We ran vdW-DF-cx on antimony telluride (Sb₂Te₃) (space group #166) and found that its energy of formation is -0.14 eV per atom. Experiment gives it a formation enthalpy of -56.49 kJ/mol (273 K, metal solution calorimetry).
We ran DFT (r2SCAN) on the yttrium indium nitride YIn₅N₆ (space group #164) and found that its density is 7.954 g/cm³, its mean distance to the nearest neighbour is 2.349 Å, its lattice constant a is 3.340 Å, its lattice constant c is 16.14 Å and its mean distance from the In site to its 6 nearest neighbours is 2.347 Å.
We ran LDA+U on monoclinic MnS₄Sb₂ and found that its largest spin moment on one atom is 4.342 μB.
We ran DFT (PBEsol) on the magnesium zinc oxide MgZnO₂ (space group #156) (uniaxial strain ∥ [0001]: -2%) (remark: without LO-TO splitting) and found that its top optical phonon is 541 cm⁻¹.
When the manganese titanium oxide MnTi₂O₄ (space group #44) is calculated with DFT (LDA), the volume is 10.5 Å³ per atom.
When t-tellurium (uniaxial strain ∥ [11̄00]: -1%) is calculated with PBE+D3(BJ), the lattice constant a is 4.285 Å, the lattice constant c is 5.989 Å, the density is 6.631 g/cm³ and the mean transverse strain is 0.268 %. Experimentally, unstrained Te (hexagonal (trigonal symmetry), P3121) has a = 4.45, c = 5.91 Å. Experimentally, unstrained Te (hexagonal, P3121) has a density of 6.2316 g/cm³ (298 K, X-ray diffraction).
We ran DFT (PBEsol) on stannite-type silver zinc tin sulfide ((100) in-plane biaxial strain of +2.4%) and found that its lattice constant c is 12.17 Å, its density is 4.882 g/cm³, its mean distance to the nearest neighbour is 2.401 Å, its shortest distance from Zn to its first shell of neighbours is 2.349 Å, its longest distance from Zn to its first shell of neighbours is 2.349 Å and its strain normal to the (100) plane is -3.742 %. Experimentally, unstrained Ag2ZnSnS4 (pirquitasite, I-4) has a density of 4.822 g/cm³ (X-ray density, natural mineral). Experimentally, unstrained Ag2ZnSnS4 (pirquitasite, stannite type, I-42m) has a = 5.786, c = 10.829 Å.
When the zinc germanide Zn₂Ge (space group #227) is calculated with DFT (r2SCAN) (remark: doubtful: it includes the strain energy of another functional's geometry), the energy of formation is 0.27 eV per atom.
We ran revPBE on Y2FeAlO6 (space group Fm-3m) (at 20 GPa) and found that its net moment is 0.10 μB per atom.
We ran GFN1-xTB (tight binding) on gamma-copper(I) iodide (space group #216) and found that its mean electron mass is 0.16 electron masses. Experiment gives it an electron mass of 0.3 m_e (quoted handbook value).
When zinc metastannate (ZnSnO₃) (space group #155) (pressurized to 2.5 GPa) is calculated with DFT (r2SCAN), the hole mass (harmonic mean over directions) is 1.678 m_e.
We ran RPBE on delta-niobium nitride and found that its density of states within about 0.2 eV of the Fermi level is 0.465 states/eV per atom and its mean Fermi velocity is 8.500 10⁵ m/s.
We ran AM05 on NaCl-type magnesium telluride (P3221 starting geometry) and found that its volume is 26.0 Å³ per atom. In the lab, MgTe (P63mc) shows a volume of 32.42 Å³/atom (diffraction).
When spinel Ni₂O₄Zn ((111) in-plane biaxial strain of -1%) is calculated with DFT (PBEsol), the net moment is 0.28 μB per atom.
When the sodium silver cobalt oxide Na₄Ag₂Co₃O₆ (space group #15) is calculated with PBE+U, the energy of formation is -1.16 eV per atom.
We ran HSEsol on HgMnTe2 (space group P-3m1) and found that its net moment is 0.78 μB per atom.